Computed values

* Na2CoMnO4 (I-4m2): DFT (PBEsol) D_calc 4.809 g/cc, average nearest-neighbour interatomic distance 1.936 Å, lattice parameter along the a axis 4.244 Å, c lattice constant 8.583 Å, avg. NN distance at the Na site (6 neighbors) 2.235 Å
* hafnium(IV) selenide (Pa-3), pressure: 2 GPa: PBE+D3(BJ) D_calc 8.155 g/cc, average nearest-neighbour interatomic distance 2.661 Å, shortest interatomic distance involving Hf 2.661 Å [experiment: HfSe2 (P-3m1) at ambient pressure: density = 7.46 g/cm³]
* Pb2HfZrO6 (Fm-3m): r2SCAN meta-GGA D_calc 9.128 g/cc, average nearest-neighbour interatomic distance 2.234 Å, lattice parameter along the a axis 8.280 Å, avg. NN distance at the Zr site (6 neighbors) 2.082 Å
* Zn3InScO6 (R3m): r2SCAN meta-GGA D_calc 5.430 g/cc, average nearest-neighbour interatomic distance 1.993 Å, lattice parameter along the a axis 3.390 Å, c lattice constant 41.65 Å, avg. NN distance at the Sc site (6 neighbors) 2.184 Å
* SnHfS4 (Cmmm): DFT (PBEsol) D_calc 5.235 g/cc, average nearest-neighbour interatomic distance 2.498 Å, lattice parameter along the a axis 8.452 Å, b-axis length 8.591 Å, c lattice constant 3.717 Å, avg. NN distance at the S site (3 neighbors) 2.529 Å
* Cs2CdPbI6 (Fm-3m): DFT (PBEsol) D_calc 5.014 g/cc, average nearest-neighbour interatomic distance 3.228 Å, lattice parameter along the a axis 12.13 Å, avg. NN distance at the I site (2 neighbors) 3.032 Å
* InBiGaAlSb4 (Aem2): r2SCAN meta-GGA D_calc 5.513 g/cc, average nearest-neighbour interatomic distance 2.756 Å, lattice parameter along the a axis 9.082 Å, b-axis length 9.079 Å, c lattice constant 13.26 Å
* lead zirconate titanate 50/50 (R3m): DFT (PBEsol) D_calc 8.097 g/cc, average nearest-neighbour interatomic distance 2.057 Å, lattice parameter along the a axis 5.707 Å
* cubic perovskite lead(II) zirconate: DFT (PBE) D_calc 7.892 g/cc, average nearest-neighbour interatomic distance 2.262 Å, lattice parameter along the a axis 4.177 Å, avg. NN distance at the Zr site (6 neighbors) 2.089 Å [experiment: density = 7.9826 g/cm³ (cubic perovskite, 520 K, X-ray density from lattice constant), a = 4.15 Å (cubic, 573 K)]
* InB6N7 (Fmm2): r2SCAN+D3(BJ) D_calc 3.372 g/cc, average nearest-neighbour interatomic distance 1.478 Å, lattice parameter along the a axis 6.448 Å, b-axis length 18.77 Å, c lattice constant 4.519 Å, avg. NN distance at the In site (3 neighbors) 1.950 Å
* W2CO (P-6m2): DFT (PBE) D_calc 14.93 g/cc, average nearest-neighbour interatomic distance 2.207 Å, lattice parameter along the a axis 2.903 Å, c lattice constant 6.028 Å, avg. NN distance at the W site (6 neighbors) 2.257 Å
* zirconium monosilicide (Cmcm): DFT (PBEsol) D_calc 4.939 g/cc, average nearest-neighbour interatomic distance 2.726 Å, lattice parameter along the a axis 3.698 Å, b-axis length 6.382 Å, c lattice constant 6.799 Å, avg. NN distance at the Zr site (10 neighbors) 3.053 Å [experiment: a = 3.764, b = 9.917, c = 3.748 Å (diffraction, on the paper's own axes); ZrSi (B27 orthorhombic, Pnma): density = 5.56 g/cm³]
* molybdenum(IV) telluride (Pa-3): DFT (PBE) D_calc 7.545 g/cc, average nearest-neighbour interatomic distance 2.793 Å, lattice parameter along the a axis 6.761 Å, avg. NN distance at the Mo site (6 neighbors) 2.793 Å [experiment: MoTe2 (hexagonal, P63/mmc): density = 7.7 g/cm³ (298 K)]
* BaCa2Sb2 (P-3m1): DFT-LDA D_calc 4.188 g/cc, average nearest-neighbour interatomic distance 3.179 Å, lattice parameter along the a axis 5.092 Å, c lattice constant 8.140 Å, avg. NN distance at the Sb site (7 neighbors) 3.303 Å
* Zn2SeTe (Pm), Pm configuration, 44% heteroatomic pairs: DFT (PBEsol) D_calc 5.608 g/cc, average nearest-neighbour interatomic distance 2.484 Å, lattice parameter along the a axis 7.158 Å, b-axis length 4.140 Å, c lattice constant 10.11 Å, cell angle beta (conventional cell) 90.09 degrees
* CrMn2GaN (P4/mmm), P4/mmm configuration, 33% heteroatomic pairs: DFT-LDA D_calc 7.986 g/cc, average nearest-neighbour interatomic distance 2.000 Å, lattice parameter along the a axis 3.714 Å, c lattice constant 7.403 Å
* HfWC2 (P4/mmm): DFT (PBE) D_calc 14.13 g/cc, average nearest-neighbour interatomic distance 2.236 Å
* Ga5SbAs6 (P3m1): DFT (PBEsol) D_calc 5.190 g/cc, average nearest-neighbour interatomic distance 2.487 Å, lattice parameter along the a axis 4.022 Å, c lattice constant 21.01 Å, avg. NN distance at the Sb site (4 neighbors) 2.814 Å
* In2ScAlO6 (P-6m2): DFT (PBEsol) D_calc 5.574 g/cc, average nearest-neighbour interatomic distance 2.001 Å, lattice parameter along the a axis 3.358 Å, c lattice constant 12.13 Å, avg. NN distance at the In site (6 neighbors) 2.203 Å
* ZrIrSi2 (Pmn21): DFT (PBE) D_calc 9.008 g/cc, average nearest-neighbour interatomic distance 2.554 Å, lattice parameter along the a axis 4.030 Å, b-axis length 5.837 Å, c lattice constant 5.322 Å, avg. NN distance at the Zr site (15 neighbors) 3.086 Å
* Ca3Pb (Pm-3m), -2% (110) biaxial strain: r2SCAN meta-GGA D_calc 4.378 g/cc, average nearest-neighbour interatomic distance 3.497 Å, shortest bond length from Ca to its first coordination sphere 3.497 Å, longest center-to-vertex distance in the Ca coordination polyhedron 3.590 Å, out-of-plane strain ε⊥ for the (110) orientation 0.615 %
* lanthanum disilicide (I4/mmm): r2SCAN meta-GGA D_calc 4.136 g/cc, average nearest-neighbour interatomic distance 2.466 Å, lattice parameter along the a axis 4.371 Å, c lattice constant 8.198 Å, average first-shell bond length around the Si site 2.199 Å [experiment: LaSi2 (tetragonal, ThSi2 type, I41/amd): density = 5 g/cm³]
* lithium metaniobate (Amm2): DFT (PBEsol) D_calc 4.003 g/cc, average nearest-neighbour interatomic distance 1.874 Å, lattice parameter along the a axis 3.857 Å, b-axis length 5.482 Å, c lattice constant 5.801 Å, avg. NN distance at the Li site (12 neighbors) 2.781 Å [experiment: LiNbO3 (R3c): density = 4.63 g/cm³ (single crystal)]
* LiZnF3 (Cmcm): DFT (PBE) D_calc 3.984 g/cc, average nearest-neighbour interatomic distance 2.016 Å, lattice parameter along the a axis 2.969 Å, b-axis length 9.677 Å, c lattice constant 7.504 Å, avg. NN distance at the Zn site (6 neighbors) 2.069 Å